Crystal, Symmetry, Case, Functional, Remark, Result, experiment
Ga4As3Sb, No. 38, -, GFN1-xTB (tight binding), -, average volume per atom 25.3 Å3/atom, -
FePtPdNi, Pmmm, -, PBEsol, -, cell parameter a 3.616 Å; lattice constant b 3.793 Å; c-axis lattice parameter 3.811 Å; ρ 13.22 g/cm3; avg. NN distance rNN 2.620 Å, -
CuMg, No. 221, "+0.75% shear, axes [001] and [110]", PET-OMat-S (machine-learned potential), without LO-TO splitting, highest optical phonon frequency at Γ 239 cm-1, -
RbI3, No. 139, -, r2SCAN, -, mean magnitude of the group velocity on the Fermi surface 4.949 10⁵ m/s, -
K6Si2O7, P21/c, +4.5% biaxial strain in the (100) plane, CHGNet 0.3.0+D3(BJ) (machine-learned potential), -, strain energy per atom 13.91 meV per atom; average of the two in-plane principal stresses (tension taken as positive) 2.813 GPa, -
Li2ScAsS4, No. 12, -, r2SCAN, -, computed band gap 1.81 eV, -
rutile PbO2, -, -, WC, -, average volume per atom 14.8 Å3/atom, volume = 13.88 Å³/atom (diffraction)
Cu2AlSe2, No. 139, -, PET-OMat-S (machine-learned potential), doubtful: the cell is unstable against strain in DFT, elastic tensor component C11 81.83 GPa; elastic tensor component C12 14.84 GPa; elastic tensor component C13 29.93 GPa; elastic tensor component C33 123.6 GPa; elastic tensor component C44 -30.10 GPa, -
Pb2TiSnO6, No. 123, "P4/mmm chemical order, 33% hetero-pairs", HSE06, -, computed band gap 3.06 eV, -
GdPt3, Pm-3m, -, r2SCAN, -, average volume per atom 17.5 Å3/atom, volume = 17.12 Å³/atom (diffraction)
C54 TiSi2, Fddd, +2.25% biaxial strain in the (001) plane, MS2, -, DOS within ~0.2 eV of EF 0.354 states/eV per atom, -
SnCSi2Te8, No. 156, -, PBE+D3(BJ), -, DOS within ~0.4 eV of EF 0.743 states/eV per atom, -
HfZrNbN3, No. 156, +0.5% equibiaxial strain in (0001), PBE, -, out-of-plane strain ε⊥ for the (0001) orientation -0.456 %, -
rock-salt PbSe, No. 225, -, PBEsol, -, Tm 1274 K, melting point = 1081 °C (cubic)
ScInN2, No. 123, -, PBE+D3(BJ)-ATM, -, conduction-band effective mass 0.11 m_0, -
MgSnN2, No. 160, fixed MgGeN2 cell, HSE06, -, computed band gap 1.46 eV, "unstrained MgSnN2 (alloy, Fm-3m): band gap = 2.3 eV"